At the MVS level, the (010) surface of Hf3PTe3 [P21/m] (9.6 Å film) shows a vacuum work function of 4.19 eV.

At the DFT (PBEsol) level, a tin-for-arsenic substitution (Sn_As) (site 2 of 2) in In3N2As [P3m1] (1 in 6) (remark: doubtful) shows an energy of substitution of 0.87 eV.

At the r2SCAN meta-GGA level, Zr6FeZn [C2/m] shows a density of states within about 0.4 eV of the Fermi energy of 0.974 states/eV per atom, a degree of spin polarisation around EF of -6.60 % and a maximum local spin moment of 2.052 μB.

According to HSE06+D3(BJ), Pt2SSeTe2 [P-3m1] has a density of states within about 0.4 eV of the Fermi energy of 0.303 states/eV per atom.

According to r2SCAN meta-GGA, MgHg2S3 [Cmc21] has a mh* (harmonic average over directions) of 0.395 m0, a shear modulus (VRH average) of 16.65 GPa, a modulus of elasticity (Hill average) of 45.63 GPa, a νH of 0.370, a vL (polycrystal) of 3.733 km/s and a S-wave velocity of the polycrystalline material of 1.693 km/s.

According to HSE06 hybrid DFT, a tantalum-for-ruthenium substitution (Ta_Ru) in Ru2Al3 [I4/mmm] (1 in 10) (remark: doubtful: it includes the strain energy of another functional's geometry) has an energy of substitution of 2.23 eV.

At the r2SCAN meta-GGA level, Ga4AlP5 [R3m] shows a V/N of 20.3 A^3/atom.

At the rev-vdW-DF2 level, SiGeS2 [C2] shows a V/N of 25.0 A^3/atom.

At the r2SCAN+rVV10 level, Co3Pd(100) surface [I4/mmm] (3.6 Å film) shows a magnetic moment per atom of 1.59 Bohr magnetons per atom.

According to HSE06 hybrid DFT, a gallium-for-aluminum substitution (Ga_Al) (site 2 of 3) in La2PtPd3Al4 [P-4m2] (1 in 16) (remark: doubtful: it includes the strain energy of another functional's geometry) has an energy of substitution of 0.08 eV.

At the vdW-DF-C09 level, Hf5MoSi4 [P4/m] shows a density of states within about 0.4 eV of the Fermi energy of 0.467 states/eV per atom.

At the r2SCAN meta-GGA level, a neutral copper monovacancy (V_Cu) (site 2 of 3) in LaNi6Cu6 [C2/m] (26-atom cell, from the pure elements) shows a formation enthalpy of 1.16 eV.

At the HSE06 hybrid DFT level, a gold-for-copper substitution (Au_Cu) in orthorhombic copper zinc silicon selenide (1 in 8) shows a calculated largest gap near EF of 1.554 eV and a calculated energy gap between occupied and unoccupied states of 1.554 eV. In the lab, Cu2ZnSiSe4 (Pmn21) shows a band gap of 2.35 eV (roughly, a direct gap, at room temperature, by electrolyte electroreflectance, on a single crystal).

According to r2SCAN meta-GGA, Ag3In(100) surface [I4/mmm] (8.3 Å film) has a vacuum work function of 4.26 eV.

At the r2SCAN+D3(BJ) level, neutral indium on the gallium site (In_Ga) (site 1 of 2) in Ba2InGa3 [Fmmm] (24-atom cell, from the pure elements) shows a formation enthalpy of 0.07 eV.

According to HSE06 hybrid DFT, an ultrathin sheet of Mo3S2SeTe3 [Cm] (1 layer) has a calculated VBM–CBM gap of 1.76 eV.